We ran r²SCAN+rVV10 on a (011)-oriented surface of Rb5SnO3 (rubidium tin oxide) (C2/m) and found that its surface formation energy is 0.28 J m⁻².
We ran hybrid DFT (HSE06) on Sc2Al4O9 (P-3c1) and found that its enthalpy of formation is -3.27 eV/atom.
When Nd2Ni2In intermetallic (Cmmm) is calculated with DFT (r2SCAN), the K0 is 74 GPa.
When fluorite-type MgF2 (Fm-3m) is calculated with TDDFT on the F centre (PBE0, in an embedded cluster), the band-averaged optical absorption energy of the F centre calculated with TD-DFT is 4.32 eV, the F-centre excitation energy (lowest band component, TD-DFT) is 4.32 eV and the F-center band splitting (TDDFT) is 0.00 eV.
When SrTi8NbGa26AlO5 (I4mm) is calculated with DFT (r2SCAN), the shear modulus G is 84 GPa and the Young's modulus is 206 GPa.
When Ir2PtSn3 intermetallic (P63/mcm) is calculated with DFT (r2SCAN), the enthalpy of formation is -0.39 eV/atom.
When the (001) surface of GeAs2O7 (P21) is calculated with r²SCAN+rVV10, the depth of the valence band maximum below the vacuum level in semilocal DFT is 10.33 eV and the electron affinity χ from a semilocal functional is 6.80 eV.
We ran DFT (PBEsol) on Ti2Rh3Ga intermetallic (C2/m) and found that its magnetic moment is 0.00 μB per atom.
When Ti3Si (titanium silicide) (P63/mmc) is calculated with DFT (r2SCAN), the enthalpy of formation is -0.47 eV/atom.
When ZnMo2O7 (zinc molybdenum oxide) (P21/c) is calculated with DFT (r2SCAN), the K0 is 27 GPa.
When KHf2SbS6 (P-31m) is calculated with DFT (r2SCAN), the mean atomic volume is 28.4 Å^3/atom.
When K2SbOF5 (P31) (gap: HSE06) is calculated with the Bethe-Salpeter equation (on r²SCAN's bands), the Bethe-Salpeter binding energy Eb of the first singlet exciton is 2.465 eV, the splitting between the lowest singlet and the lowest bright exciton is 0.000 meV, the energy difference ΔE between the first non-dark singlet state and the lowest singlet state is 0.000 meV, the total oscillator strength of the lowest bright exciton is 0.10 per nm³, the lowest bright exciton oscillator strength for optimally polarised light is 0.3 per nm³ and the energy of the lowest singlet exciton relative to the lowest triplet is 450.7 meV.
When a (100)-oriented surface of Ag3Hg intermetallic (Amm2) (slab: large) is calculated with the study of adsorption in BEEF-vdW (on RPBE's structures), the BEEF-vdW ensemble spread of the S* binding energy is 0.16 eV.
We ran DFT (r2SCAN) on MgAuGa (F-43m) and found that its K0 is 80 GPa.
When a (010)-oriented surface of Hf3SnO8 (hafnium tin oxide) (P2) is calculated with DFT (r2SCAN), the surface formation energy is 1.48 J m⁻².
We ran r²SCAN+rVV10 on Hf15Ti4C16As4 (R-3m) and found that its mean atomic volume is 13.4 Å^3/atom.
When ScAlO3 (R3c) is calculated with DFT (r2SCAN), the calculated density is 4.08 g cm⁻³, the decomposition energy ΔEd (compound minus competing phases) is 55 meV atom⁻¹ and the E_coh is 6.76 eV/atom. Measurements on ScAlO3 (perovskite, Pnma) find a density of 4.28 g/cm³.
We ran DFT (r2SCAN) on K2SeO3 (P-3m1) and found that its calculated density is 2.97 g cm⁻³, its decomposition energy ΔEd (compound minus competing phases) is 7 meV atom⁻¹ and its E_coh is 3.72 eV/atom. In experiments on K2SeO3 (phase not stated), the density is 2.851 g/cm³.
When Cu3Cd2Ge (copper cadmium germanide) (P4132) is calculated with revTPSS, the enthalpy of formation is -0.04 eV/atom.
When Gd2FeN3 (gadolinium iron nitride) (Immm) is calculated with DFT (r2SCAN), the calculated density is 8.75 g cm⁻³, the decomposition energy ΔEd (compound minus competing phases) is -69 meV atom⁻¹ and the E_coh is 5.82 eV/atom.
We ran hybrid DFT (HSE06) on BaNb2O6 (P-3c1) and found that its theoretical band gap is 5.39 eV. Experimentally, BaNb2O6 (C2221) has a band gap of 3.77 eV (powder, diffuse reflectance).
When a (012)-oriented surface of Hf4InGaN2 (hafnium indium gallium nitride) (Pmmn) is calculated with DFT (r2SCAN), the surface formation energy is 1.68 J m⁻².
When CsLaMgTe3 (cesium lanthanum magnesium telluride) (Cmcm) is calculated with hybrid DFT (HSE06), the magnetic moment is 0.00 μB per atom.
When CsIr8Zn2Al4As2 (P4/mmm) is calculated with DFT (r2SCAN), the calculated density is 12.07 g cm⁻³, the decomposition energy ΔEd (compound minus competing phases) is 119 meV atom⁻¹, the E_coh is 5.38 eV/atom and the total DOS at the Fermi energy is 0.36 per eV per atom.